Calculated properties

We ran r2SCANh on Sc16W15MoN48 (space group R3) and found that its V/N is 11.5 Å3/atom.
When WC-type ZrSe (space group P-6m2) is calculated with r2SCAN meta-GGA, the bulk elastic modulus is 126 GPa.
We ran HSE06 hybrid DFT on Mg₂GaPN₄ (space group Pmn2₁, no. 31) and found that its theoretical direct band gap is 4.05 eV and its theoretical SOC-corrected band gap is 4.05 eV.
When Rb on Ba's site in BaSr2O3 (space group P-3m1) is calculated with r2SCAN, against HSE06's band edges, the E_A − E_V is 0.76 eV and the min(E_T − E_V, E_C − E_T) for the deepest defect level is 0.76 eV.
We ran r2SCAN meta-GGA on the (0001) surface of Ta₂Cr₂C₃ (space group R3̄m, no. 166) and found that its r2SCAN E_ads(H₂O, molecular) is -0.36 eV.
As measured, ZnSO4 (Pnma) has a formation enthalpy of -983 kJ/mol (powder, standard thermochemical table). When α-ZnSO₄ is calculated with r2SCAN meta-GGA, the formation energy is -1.57 eV atom⁻¹.
We ran r2SCAN+rVV10 on the (301̄) surface of Zn₂Ge₂SbAs₃ (space group C2, no. 5) and found that its surface energy is 0.81 J/m2.
When Mg₇MoBe₈Si₁₆P₃₂ (space group I4̄, no. 82) is calculated with r2SCAN meta-GGA, the shear modulus G is 52 GPa and the Young's modulus is 131 GPa.
When Sc₇Ni₃ (space group P6₃mc, no. 186) is calculated with r2SCAN meta-GGA, the formation energy is -0.26 eV atom⁻¹.
We ran HSE06 hybrid DFT on BaPo (space group Fm3̄m, no. 225) and found that its magnetization M is 0.00 μB per atom.
When the (001) surface of Hf₈Sn₇GeO₃₂ (space group Fmmm, no. 69) is calculated with r2SCAN meta-GGA, the surface energy is 1.45 J/m2.
We ran r2SCAN+rVV10 on the (112̄) surface of InSn₁₆(BF₄)₇F₂₈ (space group Cm, no. 8) (remark: perhaps lowered by a distortion) and found that its surface energy is 0.30 J/m2.